Simulation summary

compound; space group; system; functional; volume [Å³ per atom]; experiment
Co3NiSiGe; Pm; +1.5% biaxial strain in the (010) plane; PBE; 11; -
ZnAl2SiO6; I4/m, tetragonal; -; MACE-MPA-0 (machine-learned potential); 11; -
Ni; -; initial structure: fcc; PBE; 11; volume 10.94 Å³/atom (diffraction)
Sn4C3Ge; P3m1, trigonal; biaxial ε_∥ = +1.5%, (11-20) plane; LDA; 18; -
hexagonal Y2O3; P-3m1, trigonal; -; PBEsol; 13; Y2O3 (Ia-3): volume 14.87 Å³/atom (diffraction)
BN; P-6m2, hexagonal; starting from the WC-type structure; LDA; 6; BN (F-43m): volume 5.91 Å³/atom (diffraction)
cubic GaN; -; -; Stillinger-Weber (force field); 11; GaN (P63mc): volume 11.52 Å³/atom (diffraction)
RbKHgO2; I4mm, tetragonal; +1.2% [001] uniaxial strain; PET-OMAD-S+D3(BJ) (machine-learned potential); 21; -
Nb3Ni2Al7; Fmmm, orthorhombic; -; PET-OMat-S (machine-learned potential); 15; -
Pt5PdGe2Si; Amm2; at 3 GPa; PBEsol; 15; -
beta-Sn3N4; -; -0.75% [0001] uniaxial strain; SevenNet-l3i5+D3(BJ) (machine-learned potential); 17; -
In4NPAs2; Pm; -2.4% uniaxial strain along [010]; PBE; 25; -
ordered Hg0.5Zn0.5Te; R3m, rhombohedral; -; SevenNet-l3i5+D3(BJ) (machine-learned potential); 32; -
ordered Ta0.5Nb0.5C; P-6m2, hexagonal; -; PBEsol; 11; -
AlB2-type TaB2; P6/mmm, hexagonal; -; optB88-vdW; 9; volume 8.90 Å³/atom (diffraction)
Mo6CoPt; Pm-3, cubic; -; PBEsol; 15; -
ordered Hf0.5Zr0.5C; R-3m, rhombohedral; -; LDA; 12; -
CuAu-ordered GaAs0.5Sb0.5; -; -; PBEsol; 26; -
ordered SrHf0.5Zr0.5O3; P4/mmm, tetragonal; at p = 20 GPa; PBEsol; 13; -
Pb8C7Ge; P3m1; -; LDA; 20; -
Ta3Nb5N8; Imm2; -; PBE; 11; -
ordered GaP0.5Sb0.5; R3m, rhombohedral; biaxial ε_∥ = -1%, (0001) plane; LDA; 23; -
SiZrO4; I-4m2; -3.6% biaxial strain in the (001) plane; PBE; 11; unstrained SiZrO4 (I41/amd): volume 10.95 Å³/atom (diffraction)
CsPbFBr2; P4/mmm; -; SevenNet-l3i5 (machine-learned potential); 36; -
YPt2Si2; P4/nmm, tetragonal; -; PBEsol; 17; -
Hf3NbO8; Amm2, orthorhombic; -; r²SCAN; 11; -
Rb3NiF6; P-1; -; PBE+U; 19; -
ZnS; R3m, rhombohedral; at p = 12 GPa; PBE; 18; ZnS (15-layer polytype, R3m) at ambient pressure: volume 19.85 Å³/atom (diffraction)
PbGe5C2; P3m1; -; vdW-DF; 21; -
rock-salt PbTe; Fm-3m, cubic; -; PBEsol; 33; volume 33.73 Å³/atom (diffraction)
ordered Ga0.75Al0.25P0.25As0.75; R3m, rhombohedral; biaxial ε_∥ = +2%, (0001) plane; PBEsol; 23; -
AlN; -; -; PBE; 11; volume 10.43 Å³/atom (diffraction)